{"formula": "cubic Ti2CaBaO6", "sg": "No. 225", "xc": "PET-OMat-S (machine-learned potential)", "volume per atom [A^3/atom]": 12.5}
{"formula": "monoclinic Al2ZnNiZr2", "sg": "No. 12", "case": "ε_biax = -3% in the (001) plane, all other strains zero", "xc": "PBE", "calculated E_gap [eV]": 0.00}
{"formula": "trigonal AlGaNAs", "sg": "No. 156", "case": "+3% strain applied along the [1-100] axis", "xc": "PBEsol", "a-axis lattice constant [Å]": 3.632, "lattice constant c [Å]": 5.969, "mass density [g/cm^3]": 4.629, "mean nearest-neighbour distance [Å]": 2.052, "minimum first-shell distance around As [Å]": 2.351, "longest As–X distance (X = first-shell neighbor) [Å]": 2.442}
{"formula": "KScNb2O6", "sg": "P4/mmm", "xc": "r2SCAN", "formation energy per atom [eV per atom]": -2.69}
{"formula": "tetragonal GeSi7", "sg": "No. 115", "case": "(001) biaxial strain, ε = -2%", "xc": "PBE", "effective mass of electrons [mₑ]": 0.39}
{"formula": "SnSiTe", "sg": "P4/nmm", "case": "+2.4% biaxial strain in the (001) plane", "xc": "r²SCAN+rVV10", "a-axis lattice constant [Å]": 3.823, "lattice constant c [Å]": 10.54, "mass density [g/cm^3]": 5.915, "mean nearest-neighbour distance [Å]": 2.931, "minimum first-shell distance around Te [Å]": 3.045, "longest Te–X distance (X = first-shell neighbor) [Å]": 3.045}
{"formula": "trigonal VTiZrN3", "sg": "No. 164", "case": "ordering with P-3m1 symmetry, 0% of pairs unlike", "xc": "PET-OMAD-S (machine-learned potential)", "volume per atom [A^3/atom]": 9.8}
{"formula": "NiO8Cl2", "case": "2D sheet", "xc": "HSEsol", "largest local magnetic moment (spin contribution) [μ_B]": 1.747}
{"formula": "Si2SnGeO8", "sg": "Cmm2", "xc": "MACE-MPA-0 (machine-learned potential)", "volume per atom [A^3/atom]": 9.5}
{"formula": "orthorhombic Sb3GaPAs3", "sg": "No. 25", "case": "lattice parameters set to In3GaPAs3 values", "xc": "PBEsol", "density of states within about 0.2 eV of the Fermi energy [states/eV per atom]": 0.376}
{"formula": "trigonal MoBaP2O8", "sg": "No. 164", "xc": "PET-OMat-S (machine-learned potential)", "stiffness matrix element C11 [GPa]": 150.1, "stiffness matrix element C12 [GPa]": 76.36, "stiffness matrix element C13 [GPa]": 32.15, "stiffness matrix element C33 [GPa]": 81.68, "stiffness matrix element C44 [GPa]": -0.21}
{"formula": "rhombohedral Na3SbSeS3", "sg": "No. 160", "case": "(0001) biaxial strain, ε = -0.75%", "xc": "PBE", "m_h* (harmonic average over directions) [mₑ]": 0.961, "E_strain [meV atom⁻¹]": 0.296, "average in-plane normal stress (+ tensile, − compressive) [GPa]": -0.258}
{"formula": "monoclinic Ga2GeSiO7", "sg": "No. 8", "xc": "revPBE", "remark": "doubtful", "m_h* (harmonic average over directions) [mₑ]": 2.101}
{"formula": "ZnTiAg2", "sg": "Fm-3m", "xc": "r²SCAN+SOC", "calculated E_gap [eV]": 0.00}
{"formula": "tetragonal Ru2NbTi", "sg": "No. 123", "case": "(001) biaxial strain, ε = -1%", "xc": "PBEsol", "density of states within about 0.2 eV of the Fermi energy [states/eV per atom]": 0.892, "average Fermi velocity [10⁵ m/s]": 3.523, "E_strain [meV atom⁻¹]": 1.870, "average in-plane normal stress (+ tensile, − compressive) [GPa]": -1.825}
{"formula": "tetragonal Sn4As", "sg": "No. 139", "xc": "AM05", "volume per atom [A^3/atom]": 25.1}
{"formula": "trigonal Mg8S7Se", "sg": "No. 156", "xc": "HSE06@PBE", "calculated direct gap E_g,dir [eV]": 3.527}
{"formula": "orthorhombic ZrAs2", "sg": "No. 62", "case": "(100) biaxial strain, ε = +1.5%", "xc": "PBE", "volume per atom [A^3/atom]": 19.8, "observed": "unstrained ZrAs2 (Pnma): volume = 18.87 Å³/atom (diffraction)"}
{"formula": "trigonal Hg3SeTe2", "sg": "No. 164", "xc": "MACE-MPA-0 (machine-learned potential)", "frequency of the lowest Γ-point optical mode (negative values denote imaginary frequencies) [cm^-1]": -52.19}
{"formula": "orthorhombic ZrPbO3", "sg": "No. 38", "case": "+0.75% strain applied along the [010] axis", "xc": "PET-OMat-S (machine-learned potential)", "E_strain [meV atom⁻¹]": 0.476, "uniaxial stress (tension positive) [GPa]": 1.311}
{"formula": "BaZrNi10", "sg": "P6/mmm", "case": "+2% biaxial strain in the (0001) plane", "xc": "CHGNet 0.3.0 (machine-learned potential)", "volume per atom [A^3/atom]": 14.2}
{"formula": "trigonal Ti4BNS2", "sg": "No. 164", "xc": "PET-OMat-S (machine-learned potential)", "volume per atom [A^3/atom]": 12.7}
{"formula": "tetragonal Ti2BiNaO6", "sg": "No. 99", "xc": "PBEsol", "volume per atom [A^3/atom]": 12.2}
{"formula": "orthorhombic Ni2LuLaO6", "sg": "No. 44", "case": "without spin polarization", "xc": "SCAN", "density of states within about 0.2 eV of the Fermi energy [states/eV per atom]": 0.335}
{"formula": "Sn4GeSeTe4", "sg": "R3m", "case": "+1.2% biaxial strain in the (0001) plane", "xc": "PET-OMAD-S (machine-learned potential)", "volume per atom [A^3/atom]": 29.2}
{"formula": "FeSi-type CoSi", "case": "(001) biaxial strain, ε = -0.5%", "xc": "PBE", "calculated E_gap [eV]": 0.00}
{"formula": "B2 ScMg", "sg": "Pm-3m", "xc": "PBE", "mass density [g/cm^3]": 2.470, "mean nearest-neighbour distance [Å]": 3.116, "a-axis lattice constant [Å]": 3.598, "average distance from the Sc site to its 8 nearest neighbors [Å]": 3.116, "observed": "a = 3.597 Å (CsCl type, 298 K)"}
{"formula": "CdZn3Se4", "sg": "Pmm2", "xc": "PBE", "calculated direct gap E_g,dir [eV]": 0.874, "observed": "CdZn3Se4 (alloy, F-43m): band gap = 2.46 eV (film, 15 K, photoluminescence)"}
{"formula": "orthorhombic AlVFeO4", "sg": "No. 74", "xc": "PBE+U", "a-axis lattice constant [Å]": 5.815, "lattice parameter b [Å]": 6.017, "lattice constant c [Å]": 8.568}
{"formula": "rhombohedral Ga7Cs", "sg": "No. 166", "case": "-1.5% strain applied along the [1-100] axis", "xc": "PET-OMAD-S (machine-learned potential)", "E_strain [meV atom⁻¹]": 1.101, "uniaxial stress (tension positive) [GPa]": -0.947}
{"formula": "wurtzite-derived ZnSiN2", "case": "uniaxially strained by +3% along [010], zero transverse strain", "xc": "PBE", "mean nearest-neighbour distance [Å]": 1.846, "minimum first-shell distance around Si [Å]": 1.763, "longest Si–X distance (X = first-shell neighbor) [Å]": 1.780}
{"formula": "YSc2InN4", "sg": "P2/m", "case": "+2.25% biaxial strain in the (001) plane", "xc": "MACE-MPA-0 (machine-learned potential)", "E_strain [meV atom⁻¹]": 15.42, "average in-plane normal stress (+ tensile, − compressive) [GPa]": 8.285}